Simulation summary

GGA-PBE predicts that the (100) facet of CoCu (C2/m, #12) (8.2-Å-thick slab) has a surface energy of 1.53 J m⁻². r2SCAN+rVV10 gives the (10-10) facet of D019 MoCo3 (13.3-Å-thick slab) (remark: doubtful) a work function Φ of 4.61 eV. GGA-PBE gives the (001) facet of W2Mo (Fmmm, #69) (13.4-Å-thick slab) (remark: doubtful: it includes the strain energy of another functional's geometry) a surface energy of 3.15 J m⁻². PBE+D4 predicts that the (010) facet of BiSb3SeTe5 (Cm, #8) (4.3-Å-thick slab) has an EA of 3.53 eV. GGA-PBEsol predicts that the (100) facet of PdSeS (Pca2_1, #29) (5.8-Å-thick slab) has a ⟨d_NN⟩ of 2.271 angstrom, a vertical distance between the film's topmost and bottommost nuclei of 4.508 angstrom and a separation of the closest pair of atoms of 2.269 angstrom. PBE+D3(BJ) gives a neutral Ta-on-Se antisite (Ta_Se) in TaMoS2Se2 (P-6m2, #187) (biaxially strained by -3% in the (0001) plane (ordered-cell indices), supercell of 24 atoms) an electronic density of states near the Fermi level (within about 0.4 eV) of 0.308 states/eV per atom. PET-MAD-S 1.6 (machine-learned potential) gives TiVGe2Si2 (F222) a bulk modulus B_0 of 138 GPa. PBE+D3(BJ) gives the (0001) surface of Li3Bi (P63/mmc) (16.9 Å film) a surface energy of 0.57 J m⁻². GGA-PBE gives La9Pd2Pt4 (P1, #1) an electronic density of states near the Fermi level (within about 0.4 eV) of 0.967 states/eV per atom. PBE+D3(BJ) predicts that ScNbSe4 (P2/m, #10) has a volume per atom of 22.1 Å³/atom. GGA-PBE predicts that the (010) facet of LiCa4GaAs4 (Cm, #8) (4.2-Å-thick slab) has an EA of 3.43 eV. GGA-PBE predicts that the (11-20) surface of InAlN2 (R3m) (5.0 Å film) has a valence band maximum below the vacuum level of 4.88 eV. EAM (force field) gives the (100) facet of B11 TiAg (P4/nmm, #129) (5.7-Å-thick slab) a surface energy of 1.30 J m⁻². GGA-PBEsol predicts that a F dopant on an O site (F_O) (site 1 of 4) in MgZn3O4 (Cm, #8) (-2.4% (11-20) epitaxial strain, dopant fraction 1/16) has a substitutional energy of 0.34 eV. r²SCAN gives an In dopant on a Si site (In_Si) (site 3 of 15) in GeSi15 (Cm, #8) (1/45 substitution) (remark: doubtful) a substitutional energy of 0.90 eV. revPBE gives the (110) facet of zinc-blende gallium antimonide (13.2-Å-thick slab) (remark: doubtful: it includes the strain energy of another functional's geometry) a surface energy of 0.40 J m⁻². vdW-DF-C09 predicts that orthorhombic nickel monosilicide (Pnma, #62) has an electronic density of states near the Fermi level (within about 0.2 eV) of 0.258 states/eV per atom. AM05 predicts that CuAg3Br4 (P-43m, #215) has a bulk modulus B_0 of 34 GPa. HSE06@PBE gives the (001) facet of orthorhombic indium monosulfide (3.9-Å-thick slab) a calculated minimum direct band gap of 2.224 eV. In the lab, bulk InS (orthorhombic, Pnnm) shows a smallest direct gap of 2.58 eV (single crystal, 10 K, optical absorption). LDA gives In2AlAs2Sb (Imm2, #44) a ΔE_f of -0.19 eV/atom. GGA-PBE predicts that a Mo dopant on a W site (Mo_W) in WGeSi (I4mm, #107) (1/9 substitution) (remark: doubtful: it includes the strain energy of another functional's geometry) has a substitutional energy of -0.49 eV. PET-OMat-S (machine-learned potential) gives AlGa3N4 (P-43m, #215) a bulk modulus B_0 of 173 GPa. PET-MAD-S 1.6 (machine-learned potential) predicts that Zr3Ru3VSi2 (P-62m) has a volume per atom of 16.2 Å³/atom. PET-OMat-S (machine-learned potential) predicts that a neutral native Cs interstitial (Cs_i) in cesium nickel trichloride (CsNiCl3) (P6_3/mmc, #194) (30-atom cell, chemical potentials of the pure elements) has an E_form of -0.19 eV.